DFT results

a Pourbaix diagram (r2SCAN, with tabulated energies of ions and oxides) predicts that Ba2SrZr2O7 (No. 9) (pH: 7) has a thermodynamic driving force for aqueous decomposition at pH 7 and a potential of 1.23 V of 0.38 eV per atom, an atomic fraction lost to dissolution or gas evolution at pH 7 and 1.23 V (excluding O and H) of 60 % and a volume of O-bearing solid corrosion products normalized to the volume of material consumed (pH 7, 1.23 V) of 0.4.
r²SCAN predicts that quaternary Heusler CrFeCoGa has a shear modulus of 85 GPa and an elastic modulus of 210 GPa.
r²SCAN predicts that HoMgCu4 (No. 216) has a cell volume per atom of 15.1 Å3/atom.
r²SCAN gives Sc2Be2P (No. 166) a net magnetization of 0.00 μ_B/atom.
r²SCAN predicts that HSF (No. 4) has a cell volume per atom of 12.7 Å3/atom.
r²SCAN predicts that lithium gallium hydride (No. 82) has a shear modulus of 2.5 GPa and an elastic modulus of 7 GPa.
r2SCAN+rVV10 gives Pb2LuSbO6 (No. 146) a crystallographic density D_x of 9.58 g/cm3, an energy above the convex hull of competing phases of 10 meV per atom and a cohesive energy of the solid of 5.19 eV per atom.
Measurements on NiO (Fm-3m) find a formation enthalpy of -57.5 kcal/mol (298 K). HSE predicts that rock-salt nickel oxide has an enthalpy of formation of -1.48 eV per atom.
r²SCAN predicts that LiTlAlF6 (No. 163) has a calculated band gap E_g of 0.34 eV.
GGA-PBE gives RbPbLuF6 (No. 1) (non-spin-polarized) a calculated band gap E_g of 5.25 eV.
r2SCAN+D4 predicts that (C6O2Cl4)(Cl2) (No. 2) has a crystallographic density D_x of 2.02 g/cm3.
r²SCAN predicts that CoFe2Se4 (No. 13) has a cell volume per atom of 23.8 Å3/atom.
r2SCAN+rVV10 gives RbRuO2F2 (No. 123) an enthalpy of formation of -1.95 eV per atom.
r²SCAN predicts that Fe2Ni2PdPt3 (No. 47) has an enthalpy of formation of -0.26 eV per atom.
r²SCAN gives Fe2Sc2Mo2O13 (No. 149) a crystallographic density D_x of 3.78 g/cm3, an energy above the convex hull of competing phases of 89 meV per atom and a cohesive energy of the solid of 5.74 eV per atom.
r²SCAN gives PdXe2F2 (No. 139) a crystallographic density D_x of 4.07 g/cm3, an energy above the convex hull of competing phases of 168 meV per atom, a cohesive energy of the solid of 1.88 eV per atom and a N(E_F) of 0.40 per eV per atom.
Experimentally, KNiF3 (Pm-3m) has a band gap of 6.2 eV (cubic perovskite, approximate value) and a density of 3.978 g/cm³ (perovskite, 298 K, X-ray density, X-ray powder diffraction). HSE gives perovskite potassium nickel trifluoride a calculated min. direct gap of 6.19 eV and a crystallographic density D_x of 3.93 g/cm3.
rev-vdW-DF2 predicts that Cl2O (I41/amd) has a cell volume per atom of 20.9 Å3/atom.
r²SCAN gives Fe3CoSi4 (No. 146) (non-spin-polarized) a K_0 of 242 GPa.
r²SCAN predicts that Pt5HgP (No. 123) has a cell volume per atom of 15.9 Å3/atom.
HSE predicts that YCuMgSe2S (No. 63) has a calculated band gap E_g of 1.95 eV.
r2SCANh gives double perovskite barium indium tantalate a net magnetization of 0.00 μ_B/atom.
GGA-PBE gives HgAsO3 (No. 162) a net magnetization of 0.00 μ_B/atom.
r2SCAN+U predicts that Ni6SiO8 (Fm-3m) has a net magnetization of 0.00 μ_B/atom.
HSEsol predicts that Rb2AgIrBr6 (No. 87) has a calculated min. direct gap of 2.24 eV, a calculated electronic band gap E_g with SOC included of 2.00 eV, a crystallographic density D_x of 5.47 g/cm3 and an energy above the convex hull of competing phases of 31 meV per atom.
GGA-PBE predicts that CaBeSi (P63/mmc) has a net magnetization of 0.00 μ_B/atom.
r²SCAN gives NaVW2O8 (P2) a crystallographic density D_x of 6.94 g/cm3, an energy above the convex hull of competing phases of 20 meV per atom and a cohesive energy of the solid of 6.09 eV per atom.
HSE predicts that LiGeBr3 (No. 161) has a calculated min. direct gap of 3.56 eV.
r²SCAN predicts that CaEuO2 (No. 166) (remark: the magnetic order is undecided) has a net magnetization of 1.75 μ_B/atom.
r2SCAN with spin-orbit coupling, self-consistent predicts that FeCo2Ir2 (No. 166) has a MCA constant K from self-consistent r2SCAN calculations of 6.03 MJ/m³ and a MAE per magnetic atom (r2SCAN, self-consistent) of 0.794 meV.
r2SCAN+rVV10 gives KC8Cl (P3m1) a net magnetization of 0.00 μ_B/atom.
r²SCAN predicts that EuAu3 (P63/mmc) has a calculated band gap E_g of 0.00 eV.